Simulation summary

compound	space group	system	functional	remark	result	experiment
Ti$_{2}$PtNiGe$_{2}$ (titanium platinum nickel germanide)	R3m, no. 160	ε_[0001] = +1%, uniaxial	DFT-PBEsol	doubtful	ε$_{∞}$ (isotropic average) 21.02; directionally averaged long-wavelength refractive index 4.585	-
Ga$_{6}$P$_{3}$As$_{2}$Sb	P$\bar{4}$m2, no. 115	-	DFT-r2SCAN	-	calculated direct band gap 1.002 eV	-
In4N2PAs	I-42m	-	DFT-r2SCAN	-	atomic volume 21 Å³ per atom	-
Sn$_{3}$S$_{3}$Se$_{2}$Te	P3m1, no. 156	-	rVV10	-	bulk elastic modulus 34 GPa	-
HfZrNbTe$_{6}$ (hafnium zirconium niobium telluride)	P3m1, no. 156	-	rev-vdW-DF2	-	DOS within ~0.2 eV of E$_{F}$ 0.478 states/eV per atom	-
CaLa$_{2}$Zn intermetallic	P4/mmm, no. 123	+1.6% equibiaxial strain in (100)	r2SCAN+SOC	-	DOS within ~0.2 eV of E$_{F}$ 1.089 states/eV per atom; Fermi velocity averaged over the Fermi surface 2.568 10⁵ m/s; E$_{strain}$ 2.192 meV/atom; average of the two in-plane principal stresses (tension taken as positive) 0.638 GPa	-
Ni$_{4}$Sn$_{5}$Ge$_{3}$ (nickel tin germanide)	P$\bar{4}$3m, no. 215	ε_[001] = +2.4%, uniaxial	DFT-HSE06	doubtful	DOS within ~0.4 eV of E$_{F}$ 0.285 states/eV per atom	-
SrCaF4	Cmmm	-	DFT-r2SCAN	-	atomic volume 18 Å³ per atom	-
Y$_{2}$SSe$_{2}$	C2/m, no. 12	-	PET-MAD-S 1.6 (machine-learned potential)	-	formation energy per atom -2.3 eV/atom	-
Sr$_{2}$MnZnO$_{2}$Se$_{2}$	Cm, no. 8	-	PBEsol+DMFT	-	largest lasting magnetic moment of any d shell in the paramagnetic regime 4.775 μ_B; largest unscreened (instantaneous) d-shell local moment 4.799 μ_B	-
AgInSnTe4	I-4	-	r2SCAN+SOC	-	formation energy per atom -0.3 eV/atom	-
KInI$_{2}$ (potassium indium iodide)	R3m, no. 160	-	SevenNet-l3i5 (machine-learned potential)	-	atomic volume 46 Å³ per atom	-
Ca$_{3}$STe$_{2}$	P$\bar{3}$m1, no. 164	-	DFT-r2SCAN	without LO-TO splitting	top zone-centre optical mode 258 cm^-1	-
C40 vanadium disilicide	-	+2% equibiaxial strain in (11$\bar{2}$0)	DFT-PBEsol	-	min. optical phonon freq. at Γ (imag. as negative) 156.0 cm^-1	-
NiCuZnAl intermetallic	P4mm, no. 99	-	SCAN	-	DOS within ~0.2 eV of E$_{F}$ 0.322 states/eV per atom; Fermi velocity averaged over the Fermi surface 8.426 10⁵ m/s	-
Cd3SnSe4	Pm-3m	-	DFT-r2SCAN	-	formation energy per atom -0.6 eV/atom	-
zincblende magnesium selenide	F$\bar{4}$3m, no. 216	(001) biaxial strain, ε$_{∥}$ = +1.6%, ε$_{⊥}$ = 0	DFT-r2SCAN	-	mean distance to the closest neighbouring atom 2.599 Å; minimum distance from Se to its nearest neighbors 2.599 Å; distance from selenium to the furthest atom in its first coordination sphere 2.599 Å	-
Sn$_{3}$S$_{2}$Se	P4/mmm, no. 123	-	DFT-PBEsol	-	formation energy per atom -0.5 eV/atom	-
Ga$_{3}$As$_{2}$Sb	P3m1, no. 156	-	DFT (LDA)	-	formation energy per atom -0.2 eV/atom	-
sodium pentasulfide (Na$_{2}$S$_{5}$)	C2/m, no. 12	-	DFT-HSE06	-	atomic volume 21 Å³ per atom	Na2S5 (Pnma): volume = 23.19 Å³/atom (diffraction)
Mg$_{5}$ScPd$_{3}$Zn$_{3}$ intermetallic	Imm2, no. 44	-	DFT-PBEsol	-	cell length a 4.546 Å; unit-cell edge length b 13.59 Å; lattice parameter c 6.410 Å; ρ 5.718 g/cm³; mean distance to the closest neighbouring atom 2.749 Å	-
BaCo$_{2}$Sb$_{2}$ (barium cobalt antimonide)	Fmmm, no. 69	-	DFT-r2SCAN	-	DOS within ~0.4 eV of E$_{F}$ 0.676 states/eV per atom; spin polarisation near the Fermi level -17.22 %; highest spin moment of any atom 1.097 μ_B	-
Mg$_{4}$Te$_{3}$S	P$\bar{4}$3m, no. 215	-	PET-MAD-S 1.6 (machine-learned potential)	-	polycrystalline transverse sound velocity 2.093 km/s; elastic-constant Debye temperature T$_{D}$ 223.5 K	-
magnesium cyanamide (MgCN$_{2}$)	R$\bar{3}$m, no. 166	+1.5% equibiaxial strain in (0001)	DFT-PBEsol	-	atomic volume 11 Å³ per atom	-
LaY$_{4}$Au intermetallic	P4/mmm, no. 123	-	SevenNet-0 (machine-learned potential)	-	Voigt–Reuss–Hill shear modulus 7.97 GPa; Hill Young's modulus E$_{H}$ 22.59 GPa; elastic tensor component C$_{11}$ 61.57 GPa; elastic tensor component C$_{12}$ 43.58 GPa; elastic tensor component C$_{13}$ 37.33 GPa; elastic tensor component C$_{33}$ 54.35 GPa	-
In$_{2}$Ga$_{5}$P$_{3}$As$_{4}$	R3m, no. 160	-	DFT-r2SCAN	-	electron effective mass m* 0.07 m_0	-
Fe$_{2}$Pd$_{7}$ intermetallic	Fmmm, no. 69	-	EAM (force field)	-	Voigt–Reuss–Hill shear modulus 55.70 GPa; Hill Young's modulus E$_{H}$ 152.5 GPa; ν$_{H}$ 0.369; isotropic aggregate V$_{P}$ 4.892 km/s; polycrystalline transverse sound velocity 2.228 km/s; elastic-constant Debye temperature T$_{D}$ 309.6 K	-
Sn$_{3}$Si$_{7}$ (tin silicide)	I$\bar{4}$m2, no. 119	-1% equibiaxial strain in (001)	r2SCAN+rVV10	-	DOS within ~0.2 eV of E$_{F}$ 0.118 states/eV per atom; E$_{strain}$ 2.110 meV/atom; average of the two in-plane principal stresses (tension taken as positive) -1.390 GPa	-
V$_{4}$Au intermetallic	I4/m, no. 87	at the lattice parameters of Ta$_{4}$Au	optB86b-vdW	-	DOS within ~0.2 eV of E$_{F}$ 1.351 states/eV per atom	-
Sr$_{2}$Au$_{2}$PSb	Amm2, no. 38	-	PET-OMAD-S (machine-learned potential)	-	maximum zone-centre phonon frequency ω$_{max}$ of the modelled cell 244.8 cm^-1	-
CsH$_{2}$N	Cm, no. 8	-	DD-PBE0	-	calculated direct band gap 4.963 eV	-
BaAg2Se2	I4/mmm	-	PET-OMAD-S (machine-learned potential)	-	atomic volume 24 Å³ per atom	-